cesium sodium iron chloride double perovskite, +2.25% shear strain between [001] and [110] by HSE => calculated electronic band gap 3.1 eV; vs experiment: Cs2NaFeCl6 (Fm-3m): optical gap 2.1 eV (roughly, at room temperature, by optical absorption and photoluminescence, on a single crystal)
scheelite-type lutetium vanadate by HSE => calculated electronic band gap 4.2 eV; vs experiment: LuVO4 (I41/amd): band gap 3.87 eV (luminescence excitation spectra)